First-principles data

PBEsol+D3(BJ) gives tetragonal BaO2 (space group I4/mmm) a theoretical energy gap of 2.1 eV. optB88-vdW gives SrCuP (space group P6_3/mmc) (fixed BaCuP cell) (remark: without LO-TO splitting) a top zone-centre optical mode of 208 cm⁻¹. revTPSS predicts that NbRuAl2 (space group P4/mmm) has a ΔE_f of -0.5 eV per atom. ωB97X gives PbNb2O6 (space group C2/m) (under biaxial strain of +1.5% in the (001) plane) a theoretical minimum vertical band gap of 8.985 eV. vdW-DF3-opt2 predicts that Al6P2AsSb3 (space group P3m1) (under biaxial strain of -3% in the (11-20) plane) has a V/N of 24 Å^3/atom. PBEsol predicts that CoNi2 (space group I4/mmm) has a lowest ω_opt(Γ) (< 0 if imaginary) of 192.6 cm⁻¹. In the lab, PdSi (Pnma) shows a volume of 14.51 Å³/atom (diffraction). PET-OMAD-S (machine-learned potential) gives PdSi (space group P4/nmm) a V/N of 14 Å^3/atom. GAM gives LiRh2Sn (space group Fm-3m) a theoretical energy gap of 0.0 eV. r2SCAN predicts that Ni2PdGe (space group P4/mmm) has a ΔE_f of -0.2 eV per atom. PBEsol gives NbMoS2Se2 (space group P-6m2) an electronic density of states near the Fermi level (within about 0.2 eV) of 0.549 states/eV per atom. PET-OMat-S (machine-learned potential) predicts that LuBi2O4Cl (space group P4/mmm) (remark: without LO-TO splitting) has a top zone-centre optical mode of 537 cm⁻¹. r2SCAN+D3(BJ) predicts that HfZrSe3Te (space group P3m1) has a ΔE_f of -1.4 eV per atom. r2SCAN gives WV3C4 (space group Amm2) (fixed WSi3C4 cell) an electronic density of states near the Fermi level (within about 0.2 eV) of 0.662 states/eV per atom. r2SCAN predicts that beta1-Cu3Al (space group Fm-3m) (+2% (111) biaxial strain, out-of-plane dimension fixed) has an electronic density of states near the Fermi level (within about 0.2 eV) of 0.262 states/eV per atom, a mean Fermi velocity ⟨v_F⟩ of 12.07 10⁵ m/s, an energy difference ΔE with respect to the unstrained lattice of 10.82 meV/atom and an average in-plane normal stress (+ tensile, − compressive) of 6.883 GPa. vdW-DF2 predicts that GeSi2C3 (space group Cm) (+2% biaxial strain in the (001) plane) has an energy difference ΔE with respect to the unstrained lattice of 11.29 meV/atom and an average in-plane normal stress (+ tensile, − compressive) of 7.321 GPa. WC gives CuTlO2 (space group R-3m) an electronic density of states near the Fermi level (within about 0.2 eV) of 0.676 states/eV per atom and a mean Fermi velocity ⟨v_F⟩ of 1.516 10⁵ m/s. PBEsol predicts that Ga3Al2P2Sb3 (space group R3m) has a lowest ω_opt(Γ) (< 0 if imaginary) of 34.66 cm⁻¹. HSE06 predicts that ScAgCuIn (space group F-43m) (under biaxial strain of +2% in the (001) plane) has an electronic density of states near the Fermi level (within about 0.2 eV) of 0.302 states/eV per atom, a mean Fermi velocity ⟨v_F⟩ of 7.226 10⁵ m/s, an energy difference ΔE with respect to the unstrained lattice of 3.232 meV/atom and an average in-plane normal stress (+ tensile, − compressive) of 1.452 GPa. HSEsol gives CaAgSCl (space group R-3m) a theoretical minimum vertical band gap of 2.804 eV. r2SCAN predicts that CdZn3SnO6 (space group R3m) has a ΔE_f of -1.5 eV per atom. PBEsol predicts that BaCa2LaNi (space group P4/mmm) has a lowest ω_opt(Γ) (< 0 if imaginary) of 42.28 cm⁻¹. LDA gives Sb3GaP4 (space group P3m1) (remark: doubtful: it relaxed to a cell whose proportions differ from the given one's by over 8%; without LO-TO splitting) a top zone-centre optical mode of 401 cm⁻¹. In the lab, unstrained GaAs0.5Sb0.5 (alloy, F-43m) shows a band gap of 0.81 eV. HISS predicts that Ga2AsSb (space group P3m1) (+2.4% strain along [11-20], no Poisson relaxation) has a theoretical minimum vertical band gap of 0.378 eV, an energy difference ΔE with respect to the unstrained lattice of 6.052 meV/atom and an applied uniaxial stress (σ > 0 for tension) of 3.046 GPa. LDA predicts that KSrIrH6 (space group F-43m) has an isotropic shear modulus μ (Hill approximation) of 22.21 GPa, a polycrystalline Young's modulus (Hill) of 56.45 GPa, an elastic constant C11 of 72.12 GPa, an elastic constant C12 of 25.45 GPa and an elastic constant C44 of 21.50 GPa.